Simulation summary

## CdPSeS2 in C2/m, no. 12
HSE06+D3 results
lowest zone-center optical phonon frequency (negative if imaginary): 21.41 cm-1

## Ca3BeN2O in P4/mmm
MACE-MPA-0+D3(BJ) (machine-learned potential) results
remark: without LO-TO splitting
highest-frequency Γ mode without LO–TO splitting: 1253 cm-1

## V2AlC MAX phase in P63/mmc
HISS results
calculated E_gap: 0.00 eV
measured: band gap = 0 eV (MAX phase, a metal, no gap)

## ZrTa3Nb4 in P4/mmm, no. 123
r2SCAN-L results
V/N: 18.7 A^3/atom

## CaSc2ZrO6 in R-3, no. 148
DFT-r2SCAN results
remark: doubtful
reciprocal of the direction-averaged inverse hole effective mass: 1.232 m₀

## rock-salt RaSe in Fm-3m
DFT-HSE06 results
calculated E_gap: 3.09 eV

## palmierite (K2PbS2O8)
MACE-MPA-0 (machine-learned potential) results
V/N: 15.1 A^3/atom
measured: volume = 14.00 Å³/atom (diffraction)

## Ni3Cu2 in R-3m, no. 166, at 8 GPa
DFT-r2SCAN results
net magnetization: 0.30 Bohr magnetons per atom

## W2GeC in P63/mmc, no. 194
HSE03 results
lowest zone-center optical phonon frequency (negative if imaginary): 56.23 cm-1

## zinc-blende cadmium selenide in F-43m, no. 216
PET-OMAD-S (machine-learned potential) results
V/N: 28.1 A^3/atom
measured: CdSe (P63mc): volume = 28.05 Å³/atom (diffraction)

## Sr3Sc2O5Te in P4/mmm, no. 123
B3PW91 results
calculated E_gap: 3.63 eV

## SnGeSi6 in P-42m
DFT-PBEsol results
V/N: 21.9 A^3/atom

## TiMoCSi in Pmm2
DFT-HSE06 results
calculated E_gap: 0.00 eV

## ScZr2HgN in P4/mmm, no. 123
DFT (LDA) results
V/N: 16.9 A^3/atom

## Sc2Zr2CoNiZn2 in I4mm, no. 107
DFT-HSE06 results
polycrystalline longitudinal sound velocity: 4.864 km/s
transverse wave speed c_T in a polycrystalline solid: 2.342 km/s
Debye temperature Θ_D from the average sound velocity: 303.8 K

## MnPt2Ni2 in C2/m, no. 12
DFT-PBEsol results
net magnetization: 0.79 Bohr magnetons per atom

## NbRu2Ni in P4/mmm, no. 123
DFT-r2SCAN results
a-axis length: 3.836 Å
c lattice constant: 3.721 Å
density: 10.73 g/cc
nearest-neighbor distance averaged over all atoms: 2.672 Å

## CoNiCu in Imm2
GAM results
average DOS within approximately ±0.2 eV of the Fermi level: 1.198 states/eV per atom
mean Fermi speed: 2.295 10⁵ m/s
degree of spin polarisation around E_F: -76.49 %
largest local magnetic moment (spin contribution): 1.879 μ_B

## TlInZnSiTe4 in I222, no. 23, +0.5% uniaxial strain along [100]
DFT-PBEsol results
V/N: 28.6 A^3/atom

## Nb10FeCo in I4/mmm, no. 139
BLYP results
remark: doubtful: it includes the strain energy of another functional's geometry
excess enthalpy over a mechanical mixture of P4/mmm Nb5Fe and P4/mmm Nb5Co: -1.272 meV atom⁻¹

## HfSnS3Te in P3m1, no. 156
r2SCAN+D3(BJ) results
remark: without LO-TO splitting
highest-frequency Γ mode without LO–TO splitting: 320 cm-1

## Cs2AuH5 in I4mm, no. 107
AFQMC results
E_coh: 2.257 eV atom⁻¹

## Mo2ReS5Te in Cm
DFT (LDA) results
average DOS within approximately ±0.4 eV of the Fermi level: 0.362 states/eV per atom

## Fe4Pt4AlGa in P2/m, no. 10
DFT-r2SCAN results
average DOS within approximately ±0.4 eV of the Fermi level: 0.568 states/eV per atom
degree of spin polarisation around E_F: -41.25 %
polycrystalline shear modulus in the Voigt-Reuss-Hill approximation: 45.72 GPa
VRH-averaged elastic modulus E: 126.8 GPa
largest normal-mode wavenumber at the simulation cell's Brillouin-zone center: 315.6 cm-1
largest local magnetic moment (spin contribution): 3.127 μ_B